{"compound": "open-framework elemental silicon (Si24)", "space_group": "Cmcm, orthorhombic", "experimental value": "Si (Fd-3m): volume = 20.02 Å³/atom (diffraction)", "method": "r2SCAN+rVV10", "cell volume per atom [A^3/atom]": 21.6}
{"compound": "vanadium monoboride", "space_group": "Pnma, orthorhombic", "system": "non-spin-polarized", "experimental value": "VB (Cmcm): volume = 9.43 Å³/atom (diffraction)", "method": "r²SCAN", "cell volume per atom [A^3/atom]": 9.0}
{"compound": "V3CrSiB4", "space_group": "Pmmn, orthorhombic", "system": "non-spin-polarized", "method": "PBE", "cell volume per atom [A^3/atom]": 9.2}
{"compound": "Hg3(HF2)F", "space_group": "C2/m, monoclinic", "method": "r2SCAN+D4", "cell volume per atom [A^3/atom]": 16.5}
{"compound": "AlB2-type tungsten diboride", "space_group": "P6/mmm, hexagonal", "experimental value": "volume = 8.03 Å³/atom (diffraction)", "method": "r²SCAN", "cell volume per atom [A^3/atom]": 8.8}
{"compound": "Li2Ni5O7", "space_group": "C2/m", "method": "r²SCAN", "cell volume per atom [A^3/atom]": 8.5}
{"compound": "AlCr(BO3)2", "space_group": "R-3", "method": "r2SCAN+U", "cell volume per atom [A^3/atom]": 8.3}
{"compound": "Be2HfS4", "space_group": "P-3m1, trigonal", "method": "r2SCAN+rVV10", "cell volume per atom [A^3/atom]": 18.6}